{"compound": "tetragonal Ta2Nb5Sn", "space_group": "I4/mmm", "method": "r2SCAN", "remark": "metallic, and in good metals electrons carry most of the heat", "ratio of bulk to shear moduli (K/G)": 3.36, "longitudinal speed of sound [km/s]": 4.80, "transverse sound velocity [km/s]": 2.22, "mean sound velocity v_m [km/s]": 2.50, "Debye temperature [K]": 281, "minimum phonon thermal conductivity [W/(m K)]": 0.73}
{"compound": "tetragonal ZrNi2Ga5", "space_group": "I4/mmm", "method": "r2SCAN", "remark": "metallic, and in good metals electrons carry most of the heat", "ratio of bulk to shear moduli (K/G)": 1.74, "longitudinal speed of sound [km/s]": 5.29, "transverse sound velocity [km/s]": 3.01, "mean sound velocity v_m [km/s]": 3.35, "Debye temperature [K]": 409, "minimum phonon thermal conductivity [W/(m K)]": 1.1}
{"compound": "orthorhombic Ba3Cr2TaO9", "space_group": "Ama2", "method": "r2SCAN+U", "ratio of bulk to shear moduli (K/G)": 1.75, "longitudinal speed of sound [km/s]": 6.11, "transverse sound velocity [km/s]": 3.48, "mean sound velocity v_m [km/s]": 3.87, "Debye temperature [K]": 487, "minimum phonon thermal conductivity [W/(m K)]": 1.3}
{"compound": "Ca2MnAsO6", "space_group": "P21/m", "method": "r2SCAN+U", "ratio of bulk to shear moduli (K/G)": 1.84, "longitudinal speed of sound [km/s]": 7.73, "transverse sound velocity [km/s]": 4.34, "mean sound velocity v_m [km/s]": 4.83, "Debye temperature [K]": 651, "minimum phonon thermal conductivity [W/(m K)]": 1.9}
{"compound": "monoclinic Ba3GeN", "space_group": "C2/m", "method": "r2SCAN+rVV10", "ratio of bulk to shear moduli (K/G)": 3.24, "longitudinal speed of sound [km/s]": 2.72, "transverse sound velocity [km/s]": 1.27, "mean sound velocity v_m [km/s]": 1.43, "Debye temperature [K]": 133, "minimum phonon thermal conductivity [W/(m K)]": 0.28}
{"compound": "orthorhombic BaLaCuSe3", "space_group": "Pnma", "method": "r2SCAN+rVV10", "ratio of bulk to shear moduli (K/G)": 1.83, "longitudinal speed of sound [km/s]": 3.70, "transverse sound velocity [km/s]": 2.08, "mean sound velocity v_m [km/s]": 2.32, "Debye temperature [K]": 228, "minimum phonon thermal conductivity [W/(m K)]": 0.48}
{"compound": "triclinic La3Y13O24", "space_group": "P1", "method": "r2SCAN", "ratio of bulk to shear moduli (K/G)": 2.39, "longitudinal speed of sound [km/s]": 6.49, "transverse sound velocity [km/s]": 3.36, "mean sound velocity v_m [km/s]": 3.76, "Debye temperature [K]": 449, "minimum phonon thermal conductivity [W/(m K)]": 1.2}
{"compound": "KMgCl3", "space_group": "P4/mbm", "method": "r2SCAN", "ratio of bulk to shear moduli (K/G)": 1.78, "longitudinal speed of sound [km/s]": 5.16, "transverse sound velocity [km/s]": 2.93, "mean sound velocity v_m [km/s]": 3.25, "Debye temperature [K]": 335, "minimum phonon thermal conductivity [W/(m K)]": 0.73}
{"compound": "rhombohedral Sr14Sn3As12", "space_group": "R3", "method": "r2SCAN+rVV10", "ratio of bulk to shear moduli (K/G)": 1.60, "longitudinal speed of sound [km/s]": 4.02, "transverse sound velocity [km/s]": 2.35, "mean sound velocity v_m [km/s]": 2.60, "Debye temperature [K]": 251, "minimum phonon thermal conductivity [W/(m K)]": 0.51}
{"compound": "tetragonal TeSe", "space_group": "I4/mmm", "method": "r2SCAN+rVV10", "remark": "metallic, and in good metals electrons carry most of the heat", "ratio of bulk to shear moduli (K/G)": 3.29, "longitudinal speed of sound [km/s]": 3.74, "transverse sound velocity [km/s]": 1.74, "mean sound velocity v_m [km/s]": 1.96, "Debye temperature [K]": 194, "minimum phonon thermal conductivity [W/(m K)]": 0.44}
{"compound": "orthorhombic La2Pd5Zn4", "space_group": "Fmmm", "method": "r2SCAN", "remark": "metallic, and in good metals electrons carry most of the heat", "ratio of bulk to shear moduli (K/G)": 2.91, "longitudinal speed of sound [km/s]": 4.22, "transverse sound velocity [km/s]": 2.05, "mean sound velocity v_m [km/s]": 2.30, "Debye temperature [K]": 257, "minimum phonon thermal conductivity [W/(m K)]": 0.65}
{"compound": "tetragonal La5CuAg4", "space_group": "P4/mmm", "method": "r2SCAN", "remark": "metallic, and in good metals electrons carry most of the heat", "ratio of bulk to shear moduli (K/G)": 2.94, "longitudinal speed of sound [km/s]": 3.29, "transverse sound velocity [km/s]": 1.59, "mean sound velocity v_m [km/s]": 1.79, "Debye temperature [K]": 178, "minimum phonon thermal conductivity [W/(m K)]": 0.40}
{"compound": "rhombohedral Ca4Ag3In", "space_group": "R-3m", "method": "r2SCAN", "remark": "metallic, and in good metals electrons carry most of the heat", "ratio of bulk to shear moduli (K/G)": 1.84, "longitudinal speed of sound [km/s]": 3.80, "transverse sound velocity [km/s]": 2.13, "mean sound velocity v_m [km/s]": 2.37, "Debye temperature [K]": 239, "minimum phonon thermal conductivity [W/(m K)]": 0.51}
{"compound": "orthorhombic Ba2MoO4", "space_group": "Immm", "method": "r2SCAN+U", "remark": "metallic, and in good metals electrons carry most of the heat", "ratio of bulk to shear moduli (K/G)": 2.04, "longitudinal speed of sound [km/s]": 5.56, "transverse sound velocity [km/s]": 3.03, "mean sound velocity v_m [km/s]": 3.38, "Debye temperature [K]": 401, "minimum phonon thermal conductivity [W/(m K)]": 1.0}
{"compound": "monoclinic Ba2AgP2", "space_group": "C2/m", "method": "r2SCAN+rVV10", "ratio of bulk to shear moduli (K/G)": 1.81, "longitudinal speed of sound [km/s]": 4.12, "transverse sound velocity [km/s]": 2.33, "mean sound velocity v_m [km/s]": 2.59, "Debye temperature [K]": 255, "minimum phonon thermal conductivity [W/(m K)]": 0.54}
{"compound": "Y4SbAs2P", "space_group": "P2/m", "method": "r2SCAN+rVV10", "remark": "metallic, and in good metals electrons carry most of the heat", "ratio of bulk to shear moduli (K/G)": 1.48, "longitudinal speed of sound [km/s]": 5.30, "transverse sound velocity [km/s]": 3.16, "mean sound velocity v_m [km/s]": 3.50, "Debye temperature [K]": 355, "minimum phonon thermal conductivity [W/(m K)]": 0.75}
{"compound": "rhombohedral BaPd4In2Sn", "space_group": "R-3m", "method": "r2SCAN", "remark": "metallic, and in good metals electrons carry most of the heat", "ratio of bulk to shear moduli (K/G)": 3.43, "longitudinal speed of sound [km/s]": 3.33, "transverse sound velocity [km/s]": 1.53, "mean sound velocity v_m [km/s]": 1.72, "Debye temperature [K]": 183, "minimum phonon thermal conductivity [W/(m K)]": 0.45}
{"compound": "trigonal ZnRu2O6", "space_group": "P321", "method": "r2SCAN", "ratio of bulk to shear moduli (K/G)": 2.05, "longitudinal speed of sound [km/s]": 7.53, "transverse sound velocity [km/s]": 4.10, "mean sound velocity v_m [km/s]": 4.57, "Debye temperature [K]": 627, "minimum phonon thermal conductivity [W/(m K)]": 1.9}
{"compound": "tetragonal Mn2FeGa", "space_group": "P4/mmm", "method": "r2SCAN", "remark": "metallic, and in good metals electrons carry most of the heat", "ratio of bulk to shear moduli (K/G)": 1.63, "longitudinal speed of sound [km/s]": 4.93, "transverse sound velocity [km/s]": 2.87, "mean sound velocity v_m [km/s]": 3.18, "Debye temperature [K]": 400, "minimum phonon thermal conductivity [W/(m K)]": 1.1}
{"compound": "rhombohedral CuInTe2", "space_group": "R3m", "expt.": "CuInTe2 (I-42d): longitudinal speed of sound = 3.52 km/s (at room temperature, by ultrasonic pulse-echo, on a polycrystal), transverse speed of sound = 1.853 km/s (polycrystal, 295 K, ultrasonic pulse-echo), mean speed of sound = 2.072 km/s (polycrystal, 295 K, Debye average of ultrasonic pulse-echo speeds), Debye temperature = 195 K (calorimetric, specific heat)", "method": "r2SCAN+rVV10", "ratio of bulk to shear moduli (K/G)": 2.62, "longitudinal speed of sound [km/s]": 3.53, "transverse sound velocity [km/s]": 1.78, "mean sound velocity v_m [km/s]": 1.99, "Debye temperature [K]": 191, "minimum phonon thermal conductivity [W/(m K)]": 0.41}
{"compound": "rhombohedral Mn3PdO8", "space_group": "R-3m", "method": "r2SCAN+U+rVV10", "ratio of bulk to shear moduli (K/G)": 1.55, "longitudinal speed of sound [km/s]": 5.36, "transverse sound velocity [km/s]": 3.15, "mean sound velocity v_m [km/s]": 3.49, "Debye temperature [K]": 472, "minimum phonon thermal conductivity [W/(m K)]": 1.3}
{"compound": "monoclinic C12H8CuN2O4", "space_group": "Cc", "method": "r2SCAN+rVV10", "ratio of bulk to shear moduli (K/G)": 2.37, "longitudinal speed of sound [km/s]": 4.63, "transverse sound velocity [km/s]": 2.40, "mean sound velocity v_m [km/s]": 2.69, "Debye temperature [K]": 348, "minimum phonon thermal conductivity [W/(m K)]": 0.99}
{"compound": "orthorhombic NdAuAs2", "space_group": "Pnma", "method": "r2SCAN", "remark": "metallic, and in good metals electrons carry most of the heat", "ratio of bulk to shear moduli (K/G)": 1.84, "longitudinal speed of sound [km/s]": 3.67, "transverse sound velocity [km/s]": 2.06, "mean sound velocity v_m [km/s]": 2.29, "Debye temperature [K]": 244, "minimum phonon thermal conductivity [W/(m K)]": 0.55}
{"compound": "monoclinic BaHfGe2O7", "space_group": "C2", "method": "r2SCAN", "ratio of bulk to shear moduli (K/G)": 2.11, "longitudinal speed of sound [km/s]": 5.51, "transverse sound velocity [km/s]": 2.97, "mean sound velocity v_m [km/s]": 3.31, "Debye temperature [K]": 406, "minimum phonon thermal conductivity [W/(m K)]": 1.1}